Within GFN1-xTB (tight binding), BAs (P6_3/mmc) (remark: doubtful: it relaxed to a cell whose proportions differ from the given one's by over 8%) is found to have a volume of 11.5 A^3/atom. Measurements on BAs (F-43m) find a volume of 13.63 Å³/atom (diffraction). Within DFT (r2SCAN), Li2AgSb (Cmcm) ((001) in-plane biaxial strain of +1.6%) is found to have a volume of 21.2 A^3/atom. In the lab, unstrained Li2AgSb (F-43m) shows a volume of 17.83 Å³/atom (diffraction).